hexagonal HfGe in P63/mmc, started as wurtzite; r2SCAN; atomic volume: 24.5 A^3/atom
BaInN in P4/nmm; HSE06; atomic volume: 23.9 A^3/atom
tetragonal BaRh2Sn2 in I4/mmm; r2SCAN; atomic volume: 24.3 A^3/atom
Sb4Se3 in R-3m, -2% uniaxial strain along [1-100]; rev-vdW-DF2; atomic volume: 29.1 A^3/atom
tetragonal SrRuCuSi2 in I-4m2; PBEsol; atomic volume: 17.1 A^3/atom
orthorhombic tritin tetranitride (Sn3N4) in Pnma; PBEsol; atomic volume: 12.7 A^3/atom
Ca3NbVO8 in Cm; r2SCAN+D3(BJ); atomic volume: 13.7 A^3/atom
Sn6Si3Ge in R3m; N12; atomic volume: 28.6 A^3/atom
rhombohedral CdGa4Bi4Se in R3m; HSE06; atomic volume: 31.5 A^3/atom
monoclinic AlBN2 in Cm, -0.75% biaxial strain in the (001) plane; LDA; atomic volume: 8.7 A^3/atom
TiZr5N6 in P4/mmm; HSE06; atomic volume: 11.5 A^3/atom
tetragonal Rh3Ga2Al in P4/mmm; PBEsol; atomic volume: 13.3 A^3/atom
FeSbS in P21/c; PBEsol; atomic volume: 16.0 A^3/atom; vs lab value: volume 16.59 Å³/atom (diffraction)
AgAlS2 in P3m1, +1% biaxial strain in the (10-10) plane; HSE06; atomic volume: 18.6 A^3/atom; vs lab value: unstrained AgAlS2 (P3m1): volume 18.14 Å³/atom (diffraction)
tetragonal SrIr2As2 in I4/mmm; SevenNet-0 (machine-learned potential); atomic volume: 21.0 A^3/atom
TaTiC2 in P-6m2; r2SCAN; atomic volume: 10.9 A^3/atom
hexagonal LaZn2Ga3 in P6/mmm; HSE06; atomic volume: 19.4 A^3/atom
tetragonal KNaOsO4 in I-4; PBEsol; atomic volume: 19.4 A^3/atom
KH2N in P21/m; r2SCAN; atomic volume: 13.0 A^3/atom; vs lab value: volume 13.86 Å³/atom (diffraction)
Cd4SnTe5 in R3m; r2SCANh+SOC; atomic volume: 37.0 A^3/atom
tetragonal Sr4SnTe5 in I4/mmm; MACE-MPA-0 (machine-learned potential); atomic volume: 37.0 A^3/atom
orthorhombic CuSi in Immm; r2SCAN+SOC; atomic volume: 13.8 A^3/atom
BiLuO3 in R3c; PET-MAD-S 1.6 (machine-learned potential); atomic volume: 15.0 A^3/atom
spinel CdIn2O4 in Fd-3m, +0.5% uniaxial strain along [001]; r2SCAN+D4; atomic volume: 13.8 A^3/atom; vs lab value: unstrained CdIn2O4 (Fd-3m): volume 13.75 Å³/atom (diffraction)